- sodium cuprate(III) (space group Cmcm), temperature: 300: Boltzmann equation in the hybrid HSE06 mean lattice thermal conductivity at 300 K by the Boltzmann equation in HSE06 7.32 W/(m K), lattice thermal conductivity in HSE06 at 300 K in the worst direction 2.70 W/(m K), ratio of the lattice thermal conductivity in HSE06 at 300 K in the best direction to that in the worst 5.7, mean width of the phonons, as a share of their frequency, in HSE06 at 300 K 3.6 %, share of the lattice thermal conductivity that is tunnelling between modes at 300 K by the Boltzmann equation in HSE06 6.16 %
- CdAu2SnS4 (space group C2/m), temperature: 300: Boltzmann equation in the hybrid HSE06 mean lattice thermal conductivity at 300 K by the Boltzmann equation in HSE06 3.72 W/(m K), lattice thermal conductivity in HSE06 at 300 K in the worst direction 2.36 W/(m K), ratio of the lattice thermal conductivity in HSE06 at 300 K in the best direction to that in the worst 2.4, mean width of the phonons, as a share of their frequency, in HSE06 at 300 K 2.6 %, share of the lattice thermal conductivity that is tunnelling between modes at 300 K by the Boltzmann equation in HSE06 3.32 %
- aluminum oxide (space group Cmc2₁), temperature: 300: Boltzmann equation in the hybrid HSE06 mean lattice thermal conductivity at 300 K by the Boltzmann equation in HSE06 31.84 W/(m K), lattice thermal conductivity in HSE06 at 300 K in the worst direction 24.3 W/(m K), ratio of the best direction's lattice thermal conductivity to the worst's at 300 K by the Boltzmann equation in HSE06 1.54, mean width of the phonons, as a share of their frequency, at 300 K by the Boltzmann equation in HSE06 0.71 %, share of the lattice thermal conductivity that is tunnelling between modes at 300 K by the Boltzmann equation in HSE06 0.98 %; vs expt.: Al2O3 (α, R-3c): thermal conductivity = 36 W/(m K) (298 K, dense)
- Al2 O5 Si1 (space group C2/c), temperature: 300: Boltzmann equation in the hybrid HSE06 mean lattice thermal conductivity at 300 K by the Boltzmann equation in HSE06 19.89 W/(m K), lattice thermal conductivity in HSE06 at 300 K in the worst direction 17.4 W/(m K), ratio of the best direction's lattice thermal conductivity to the worst's at 300 K by the Boltzmann equation in HSE06 1.27, mean width of the phonons, as a share of their frequency, at 300 K by the Boltzmann equation in HSE06 0.95 %, share of the lattice thermal conductivity that is tunnelling between modes at 300 K by the Boltzmann equation in HSE06 3.71 %; vs expt.: Al2 O5 Si1 (Pnma): thermal conductivity = 10.8 W/(m K) (polycrystal, 97% dense, 308 K, steady-state)
- chalcopyrite ZnGeAs2 (space group I-42d), temperature: 300: Boltzmann equation in the hybrid HSE06 mean lattice thermal conductivity at 300 K by the Boltzmann equation in HSE06 19.30 W/(m K), lattice thermal conductivity in its worst direction at 300 K by the Boltzmann equation in HSE06 18.98 W/(m K), ratio of the best direction's lattice thermal conductivity to the worst's at 300 K by the Boltzmann equation in HSE06 1.05, mean width of the phonons, as a share of their frequency, at 300 K by the Boltzmann equation in HSE06 0.68 %, share of the lattice thermal conductivity that is tunnelling between modes at 300 K by the Boltzmann equation in HSE06 1.27 %; vs expt.: thermal conductivity = 0.114 W/(cm K) (chalcopyrite)
- N8 Si5 Sr2 (space group Cc), temperature: 300: Boltzmann equation in the hybrid HSE06 mean lattice thermal conductivity at 300 K by the Boltzmann equation in HSE06 9.53 W/(m K), lattice thermal conductivity in its worst direction at 300 K by the Boltzmann equation in HSE06 7.79 W/(m K), ratio of the best direction's lattice thermal conductivity to the worst's at 300 K by the Boltzmann equation in HSE06 1.38, mean width of the phonons, as a share of their frequency, at 300 K by the Boltzmann equation in HSE06 0.81 %, share of the lattice thermal conductivity that is tunnelling between modes at 300 K by the Boltzmann equation in HSE06 5.42 %
- Be4 Hg1 Se3 Te1 (space group P3m1), temperature: 300: Boltzmann equation in the hybrid HSE06 mean lattice thermal conductivity at 300 K by the Boltzmann equation in HSE06 14.70 W/(m K), lattice thermal conductivity in its worst direction at 300 K by the Boltzmann equation in HSE06 3.72 W/(m K), ratio of the best direction's lattice thermal conductivity to the worst's at 300 K by the Boltzmann equation in HSE06 5.42, mean width of the phonons, as a share of their frequency, at 300 K by the Boltzmann equation in HSE06 0.60 %, share of the lattice thermal conductivity that is tunnelling between modes at 300 K by the Boltzmann equation in HSE06 0.42 %
- rhombohedral LAO (space group R-3c), temperature: 300: Boltzmann equation in the hybrid HSE06 mean lattice thermal conductivity at 300 K by the Boltzmann equation in HSE06 8.88 W/(m K), lattice thermal conductivity in its worst direction at 300 K by the Boltzmann equation in HSE06 8.15 W/(m K), ratio of the best direction's lattice thermal conductivity to the worst's at 300 K by the Boltzmann equation in HSE06 1.27, mean width of the phonons, as a share of their frequency, at 300 K by the Boltzmann equation in HSE06 2.18 %, share of the lattice thermal conductivity that is tunnelling between modes at 300 K by the Boltzmann equation in HSE06 8.08 %; vs expt.: thermal conductivity = 11.5 W/(m K) (295 K, dc heated bar)
- Cs2 Hf6 O13 (space group C2/m), temperature: 300: Boltzmann equation in the hybrid HSE06 mean lattice thermal conductivity at 300 K by the Boltzmann equation in HSE06 4.58 W/(m K), lattice thermal conductivity in its worst direction at 300 K by the Boltzmann equation in HSE06 2.52 W/(m K), ratio of the best direction's lattice thermal conductivity to the worst's at 300 K by the Boltzmann equation in HSE06 2.69, mean width of the phonons, as a share of their frequency, at 300 K by the Boltzmann equation in HSE06 1.64 %, share of the lattice thermal conductivity that is tunnelling between modes at 300 K by the Boltzmann equation in HSE06 6.36 %
- BeAl9BO16 (space group R3m), temperature: 300, grain: 20: Boltzmann equation in the hybrid HSE06 mean lattice thermal conductivity at 300 K by the Boltzmann equation in HSE06 19.56 W/(m K), mean width of the phonons, as a share of their frequency, at 300 K by the Boltzmann equation in HSE06 0.87 %, share of the lattice thermal conductivity that is tunnelling between modes at 300 K by the Boltzmann equation in HSE06 3.49 %, mean lattice thermal conductivity in HSE06 at 300 K in grains of 20 nm 5.6 W/(m K)
- ZnB2O4 (space group I-4), temperature: 300, grain: 20: Boltzmann equation in the hybrid HSE06 mean lattice thermal conductivity at 300 K by the Boltzmann equation in HSE06 29.29 W/(m K), lattice thermal conductivity in its worst direction at 300 K by the Boltzmann equation in HSE06 29.09 W/(m K), ratio of the best direction's lattice thermal conductivity to the worst's at 300 K by the Boltzmann equation in HSE06 1.02, mean width of the phonons, as a share of their frequency, at 300 K by the Boltzmann equation in HSE06 0.96 %, share of the lattice thermal conductivity that is tunnelling between modes at 300 K by the Boltzmann equation in HSE06 0.75 %, mean lattice thermal conductivity in HSE06 at 300 K in grains of 20 nm 7.4 W/(m K)
- NbBO4 (space group I41/amd), temperature: 300: Boltzmann equation in the hybrid HSE06 mean lattice thermal conductivity at 300 K by the Boltzmann equation in HSE06 40.56 W/(m K), lattice thermal conductivity in its worst direction at 300 K by the Boltzmann equation in HSE06 36.03 W/(m K), ratio of the best direction's lattice thermal conductivity to the worst's at 300 K by the Boltzmann equation in HSE06 1.38, mean width of the phonons, as a share of their frequency, at 300 K by the Boltzmann equation in HSE06 0.62 %, share of the lattice thermal conductivity that is tunnelling between modes at 300 K by the Boltzmann equation in HSE06 1.27 %
- Mg2GeO4 (space group Fd-3m), temperature: 300: Boltzmann equation in the hybrid HSE06 mean lattice thermal conductivity at 300 K by the Boltzmann equation in HSE06 31.52 W/(m K), lattice thermal conductivity in its worst direction at 300 K by the Boltzmann equation in HSE06 31.52 W/(m K), ratio of the best direction's lattice thermal conductivity to the worst's at 300 K by the Boltzmann equation in HSE06 1.00, mean width of the phonons, as a share of their frequency, at 300 K by the Boltzmann equation in HSE06 0.87 %, share of the lattice thermal conductivity that is tunnelling between modes at 300 K by the Boltzmann equation in HSE06 2.20 %
- cristobalite-like boron phosphate, temperature: 300: Boltzmann equation in the hybrid HSE06 mean lattice thermal conductivity at 300 K by the Boltzmann equation in HSE06 49.63 W/(m K), lattice thermal conductivity in HSE06 at 300 K in the worst direction 42.9 W/(m K), ratio of the best direction's lattice thermal conductivity to the worst's at 300 K by the Boltzmann equation in HSE06 1.23, mean width of the phonons, as a share of their frequency, at 300 K by the Boltzmann equation in HSE06 0.70 %, share of the lattice thermal conductivity that is tunnelling between modes at 300 K by the Boltzmann equation in HSE06 0.41 %
- Ba4 K2 O24 Sb2 Sn7 (space group P-1), temperature: 300: Boltzmann equation in the hybrid HSE06 mean lattice thermal conductivity at 300 K by the Boltzmann equation in HSE06 3.29 W/(m K), lattice thermal conductivity in its worst direction at 300 K by the Boltzmann equation in HSE06 1.53 W/(m K), ratio of the best direction's lattice thermal conductivity to the worst's at 300 K by the Boltzmann equation in HSE06 3.32, mean width of the phonons, as a share of their frequency, at 300 K by the Boltzmann equation in HSE06 2.02 %, share of the lattice thermal conductivity that is tunnelling between modes at 300 K by the Boltzmann equation in HSE06 10.20 %
- Be2 N3 P1 (space group Imm2), temperature: 300: Boltzmann equation in the hybrid HSE06 mean lattice thermal conductivity at 300 K by the Boltzmann equation in HSE06 205.95 W/(m K), lattice thermal conductivity in its worst direction at 300 K by the Boltzmann equation in HSE06 148.68 W/(m K), ratio of the best direction's lattice thermal conductivity to the worst's at 300 K by the Boltzmann equation in HSE06 2.12, mean width of the phonons, as a share of their frequency, at 300 K by the Boltzmann equation in HSE06 0.16 %, share of the lattice thermal conductivity that is tunnelling between modes at 300 K by the Boltzmann equation in HSE06 0.13 %
- Be1 O3 Si1 (space group Aem2), temperature: 300, grain: 20: Boltzmann equation in the hybrid HSE06 mean lattice thermal conductivity at 300 K by the Boltzmann equation in HSE06 35.07 W/(m K), lattice thermal conductivity in its worst direction at 300 K by the Boltzmann equation in HSE06 26.23 W/(m K), ratio of the best direction's lattice thermal conductivity to the worst's at 300 K by the Boltzmann equation in HSE06 1.66, mean width of the phonons, as a share of their frequency, at 300 K by the Boltzmann equation in HSE06 0.84 %, share of the lattice thermal conductivity that is tunnelling between modes at 300 K by the Boltzmann equation in HSE06 0.89 %, mean lattice thermal conductivity in HSE06 at 300 K in grains of 20 nm 9.4 W/(m K)
- LiGeBS4 (space group I-4), temperature: 300, grain: 20: Boltzmann equation in the hybrid HSE06 mean lattice thermal conductivity at 300 K by the Boltzmann equation in HSE06 12.23 W/(m K), lattice thermal conductivity in its worst direction at 300 K by the Boltzmann equation in HSE06 11.29 W/(m K), ratio of the best direction's lattice thermal conductivity to the worst's at 300 K by the Boltzmann equation in HSE06 1.25, mean width of the phonons, as a share of their frequency, at 300 K by the Boltzmann equation in HSE06 1.00 %, share of the lattice thermal conductivity that is tunnelling between modes at 300 K by the Boltzmann equation in HSE06 1.00 %, mean lattice thermal conductivity in HSE06 at 300 K in grains of 20 nm 3.2 W/(m K)
- boron nitride (space group P6₃mc), temperature: 300, grain: 20: Boltzmann equation in the hybrid HSE06 mean lattice thermal conductivity at 300 K by the Boltzmann equation in HSE06 85.33 W/(m K), lattice thermal conductivity in its worst direction at 300 K by the Boltzmann equation in HSE06 54.36 W/(m K), ratio of the best direction's lattice thermal conductivity to the worst's at 300 K by the Boltzmann equation in HSE06 2.71, mean width of the phonons, as a share of their frequency, at 300 K by the Boltzmann equation in HSE06 0.31 %, share of the lattice thermal conductivity that is tunnelling between modes at 300 K by the Boltzmann equation in HSE06 0.27 %, mean lattice thermal conductivity in HSE06 at 300 K in grains of 20 nm 11.7 W/(m K); vs expt.: BN (cubic, F-43m): thermal conductivity = 6 W/(cm K) (polycrystal)
- Cu1 F6 Ge1 (space group P-1), temperature: 300: Boltzmann equation in the hybrid HSE06 (remark: without scattering by spins) mean lattice thermal conductivity at 300 K by the Boltzmann equation in HSE06 3.59 W/(m K), lattice thermal conductivity in HSE06 at 300 K in the worst direction 2.03 W/(m K), ratio of the lattice thermal conductivity in HSE06 at 300 K in the best direction to that in the worst 2.4
- Cu1 I1 Te2 Zn2 (space group P3m1), temperature: 300: Boltzmann equation in the hybrid HSE06 mean lattice thermal conductivity at 300 K by the Boltzmann equation in HSE06 3.28 W/(m K), lattice thermal conductivity in its worst direction at 300 K by the Boltzmann equation in HSE06 2.68 W/(m K), ratio of the best direction's lattice thermal conductivity to the worst's at 300 K by the Boltzmann equation in HSE06 1.33, mean width of the phonons, as a share of their frequency, in HSE06 at 300 K 4.0 %, share of the lattice thermal conductivity that is tunnelling between modes at 300 K by the Boltzmann equation in HSE06 2.81 %
- cubic perovskite KTO, temperature: 300: Boltzmann equation in the hybrid HSE06 mean lattice thermal conductivity at 300 K by the Boltzmann equation in HSE06 6.58 W/(m K), lattice thermal conductivity in its worst direction at 300 K by the Boltzmann equation in HSE06 6.58 W/(m K), ratio of the best direction's lattice thermal conductivity to the worst's at 300 K by the Boltzmann equation in HSE06 1.00, mean width of the phonons, as a share of their frequency, at 300 K by the Boltzmann equation in HSE06 4.68 %, share of the lattice thermal conductivity that is tunnelling between modes at 300 K by the Boltzmann equation in HSE06 9.91 %; vs expt.: thermal conductivity = 13.1 W/(m K) (300 K)
- Ge5 P6 (space group C2/m), temperature: 300: Boltzmann equation in the hybrid HSE06 mean lattice thermal conductivity at 300 K by the Boltzmann equation in HSE06 21.10 W/(m K), lattice thermal conductivity in its worst direction at 300 K by the Boltzmann equation in HSE06 1.91 W/(m K), ratio of the best direction's lattice thermal conductivity to the worst's at 300 K by the Boltzmann equation in HSE06 25.96, mean width of the phonons, as a share of their frequency, at 300 K by the Boltzmann equation in HSE06 0.32 %, share of the lattice thermal conductivity that is tunnelling between modes at 300 K by the Boltzmann equation in HSE06 0.44 %
- barium tungstate (space group P2₁/c), temperature: 300: Boltzmann equation in the hybrid HSE06 mean lattice thermal conductivity at 300 K by the Boltzmann equation in HSE06 1.04 W/(m K), lattice thermal conductivity in its worst direction at 300 K by the Boltzmann equation in HSE06 0.68 W/(m K), ratio of the best direction's lattice thermal conductivity to the worst's at 300 K by the Boltzmann equation in HSE06 1.83, mean width of the phonons, as a share of their frequency, at 300 K by the Boltzmann equation in HSE06 3.23 %, share of the lattice thermal conductivity that is tunnelling between modes at 300 K by the Boltzmann equation in HSE06 35.60 %; vs expt.: BaWO4 (I41/a): thermal conductivity = 3 W/(m K) (single crystal, 298 K)